Simulation summary

compound  symmetry  case  functional  result  measured
SrCuBi(112̄0) slab  R3m  4.6 Å film  r2SCAN meta-GGA  electron work function 2.48 eV  -
D03 Cu₃Al  -  Au(Al) defect, 1 in 8  PET-OMat-S (machine-learned potential)  ΔE_sub 0.86 eV  -
Fe₃Al₂Si₃  P1̄  -  revTPSS  calculated largest energy gap near the Fermi level 0.321 eV; calculated energy separation between the highest filled and lowest empty states 0.321 eV  band gap = 0.18 eV (polycrystal, Arrhenius plot of resistivity)
Cd₅ZnS₅Te  P3m1  -  HSE06 hybrid DFT  calculated largest energy gap near the Fermi level 0.602 eV; calculated energy separation between the highest filled and lowest empty states 0.602 eV  -
CaPtPdIn(110) slab  F4̄3m  7.1 Å film  HSE06 hybrid DFT  calculated electronic band gap 0.00 eV  -
potassium cuprate(III)  Cmcm  (100) facet, 8.9 Å film  r2SCAN+D3(BJ)-ATM  ionization potential (IP) 3.70 eV  -
ordered In₀.₂₅Al₀.₇₅N(112̄0) slab  R3m  8.0 Å film  HSE06 hybrid DFT  calculated electronic band gap 2.39 eV  -
α-Ga4GeO8  C2/m  Mo substituting for Ga (4-fold site), 8.33% Mo  r2SCAN+rVV10  cell spin magnetic moment 1.014 μ_B; largest local magnetic moment (spin contribution) 0.604 μ_B  -